First-principles data

| Compound | Symmetry | Case | Functional | Remark | Magnetic moment [μ_B/atom] | experiment |
|---|---|---|---|---|---|---|
| KLaCrO3 | C2 | +2.4% biaxial strain in the (001) plane | BLYP | - | 0.0 | - |
| MnCuZnAl | P4mm | P = 4 GPa | DFT-PBE | - | 0.6 | - |
| CoOsO4 | C2/m | - | PBE+U | - | 0.4 | - |
| Co₄Mn₃Al | Im-3m | - | DFT-PBEsol | - | 1.5 | - |
| L12 NiPt₃ | - | -3.6% biaxial strain parallel to (110), zero out-of-plane strain | PBE+rVV10L | - | 0.0 | - |
| HfVSe₄ | P2/m | - | LDA (VWN) | - | 0.2 | - |
| GdScSi4 | I-4m2 | - | DFT (LDA) | - | 1.1 | - |
| CoIrRu₂CuAl₅ | Pm | - | DFT-PBEsol | - | 0.0 | - |
| MnRu₂NiAl₄ | Cmmm | - | DFT-PBE | - | 0.3 | - |
| Li2Co5Si4O14 | P-1 | - | DFT (r2SCAN) | - | 0.1 | - |
| MnPtNi₂ | Pmm2 | -1% (001) biaxial strain | DFT (LDA) | - | 1.1 | - |
| Hf₂TiMoSi₂ | P2₁/m | - | DFT-PBE | - | 0.1 | - |
| Fe₅Ni | Cmmm | - | optB88-vdW | - | 2.3 | - |
| MnCoNi₆ | P4/mmm | - | PW91 | - | 1.1 | - |
| CrFeCoSi | F-43m | P = 5 GPa | DFT-PBE | - | 0.7 | CrFeCoSi (alloy, Fm-3m) at ambient pressure: saturation moment per atom = 0.705 μB (saturation magnetization) |
| Au₂MnO₃ | Pmmn | - | PBE+U | - | 0.0 | - |
| K₂GdIn₇ | Cmcm | - | PBE+U | - | 0.7 | - |
| V4AlSe8 | F-43m | on the lattice of V4AlS8 | DFT (r2SCAN) | - | 0.4 | - |
| TiVO₄ | Pc | sheared by +1.12% between the [001] and [010] axes | DFT-PBEsol | - | 0.2 | - |
| MnFeTe2 | - | sheet, +2% uniaxial strain in its plane, at right angles to a shortest lattice vector | DFT-PBE | - | 0.9 | - |
| DyYV₂O₈ | I-4 | keeping the YInV₂O₈ lattice | DFT-PBEsol | - | 0.4 | - |
| TaMnB₄ | R3m | -1% (0001) biaxial strain | DFT-PBEsol | - | 0.2 | - |
| BaNi2Cr2O8 | P1 | - | DFT (r2SCAN) | - | 0.5 | - |
| Ti3VO8 | Cmmm | +2.4% biaxial strain in the (001) plane | WC | - | 0.1 | - |
| InVS₂Se₂ | P-6m2 | - | optB88-vdW | - | 0.1 | - |
| ScZrVMn | Pmmm | sheared by +6.75% between the [100] and [010] axes | DFT-PBEsol | not the ground state | 1.0 | - |
| Fe₃TlTe₃ | P6₃/m | +2% strain applied along the [0001] axis | DFT (LDA) | - | 0.9 | - |
| CoNiSn2 | Pmm2 | -1.2% uniaxial strain along [100] | rVV10 | - | 0.1 | - |
| HfTi₂VN₄ | P2/m | - | DFT-PBE | - | 0.1 | - |
| CrMn₃O₈ | C2/m | -0.8% strain applied along the [001] axis | DFT-PBE | - | 0.1 | - |
| CaMnP₂O₇ | P-1 | - | PBE+U | - | 0.5 | - |
| Mn2ReCSn | P4/mmm | +1% biaxial strain in the (001) plane | DFT-PBEsol | - | 0.5 | - |